First-principles data

DFT (PBEsol) run on CuAu-type GaInP2, under biaxial strain of +3% in the (001) plane, other dimensions fixed finished: calculated VBM–CBM gap = 0.6 eV; vs experiment: GaInP2 (phase not stated): band gap 1.83 eV (p-type)
WC run on TiP-type ZrAs (P63/mmc), under biaxial strain of +2% in the (0001) plane, other dimensions fixed finished: calculated VBM–CBM gap = 0.0 eV; vs experiment: unstrained ZrAs (P63/mmc): band gap 0 eV (metallic, no gap)